According to PET-OMat-S (machine-learned potential), Ga3SnSr2Zn4 (space group P-4m2) (ε_biax = +2.4% in the (110) plane) has an average volume per atom of 23 Å³ per atom. At the DFT (PBEsol) level, Bi3Te2S2 (space group C2/m) shows an average volume per atom of 32 Å³ per atom. According to DFT (PBEsol), Ba6GeO2Si (space group I-42m) (ε_[110] = +1.5%, uniaxial) has an average volume per atom of 30 Å³ per atom. At the PET-OMat-S (machine-learned potential) level, Ni3PdPtZr (space group R3m) shows an average volume per atom of 14 Å³ per atom. According to GFN1-xTB (tight binding), C3TaTi3 (space group Cmcm) has an average volume per atom of 10 Å³ per atom. At the DFT (PBEsol) level, AuCd2Co2RhTa2 (space group P-4m2) shows an average volume per atom of 15 Å³ per atom. Experimentally, CO2 (Pa-3) has a volume of 14.82 Å³/atom (150 K, diffraction). According to DFT-LDA, CO2-III has an average volume per atom of 12 Å³ per atom. According to r2SCAN meta-GGA, CrFeH (space group Pmma) has an average volume per atom of 8 Å³ per atom. According to DFT (PBEsol), Co2Ge (space group Pnma) (+1.6% uniaxial strain along [010]) has an average volume per atom of 11 Å³ per atom. At the r²SCAN+rVV10 level, Mo3S2Te6Zr (space group P3m1) shows an average volume per atom of 24 Å³ per atom. At the BEEF-vdW level, TiW2Al5 (space group P4/mmm) shows an average volume per atom of 15 Å³ per atom. At the DFT (PBEsol) level, Co2Cu13 (space group C2/m) shows an average volume per atom of 11 Å³ per atom. At the vdW-DF3-opt2 level, CCr2 (space group I4/mcm) shows an average volume per atom of 9 Å³ per atom. According to rigid-ion Morse (force field), Ba2O5Sc2 (space group P4/mmm) (3 GPa) has an average volume per atom of 16 Å³ per atom. When CaTe (Fm-3m) at ambient pressure is measured, the volume is 31.93 Å³/atom (diffraction). At the MS-B86bl level, CsCl-type CaTe (1.5 GPa) shows an average volume per atom of 30 Å³ per atom. According to DFT (PBEsol), Co3Ge2Ni3Si2 (space group Cm) has an average volume per atom of 12 Å³ per atom. According to MACE-MPA-0 (machine-learned potential), Al2PbRb2Sn (space group P4mm) has an average volume per atom of 34 Å³ per atom. As measured, YCuSi (P63/mmc) at ambient pressure has a volume of 18.49 Å³/atom (diffraction). According to DFT (PBEsol), YCuSi (space group P4/nmm) (at 1.5 GPa) has an average volume per atom of 18 Å³ per atom. At the r2SCAN meta-GGA level, AlIn3P2Sb2 (space group Amm2) (ε_[100] = +2%, uniaxial) shows an average volume per atom of 29 Å³ per atom. According to SevenNet-l3i5+D3(BJ) (machine-learned potential), Pb2ZrSnO6 (space group Pmm2) has an average volume per atom of 14 Å³ per atom. According to HSE06 hybrid DFT, Ag2Al4IrPt (space group P4mm) has an average volume per atom of 15 Å³ per atom. According to DFT (PBEsol), MnNiSi4 (space group P4/mmm) has an average volume per atom of 13 Å³ per atom. According to MACE-MPA-0 (machine-learned potential), AuPd2Tl (space group P42/mmc) (4 GPa) has an average volume per atom of 17 Å³ per atom. According to DFT (PBEsol), Co3NiPt2 (space group C2/m) has an average volume per atom of 12 Å³ per atom.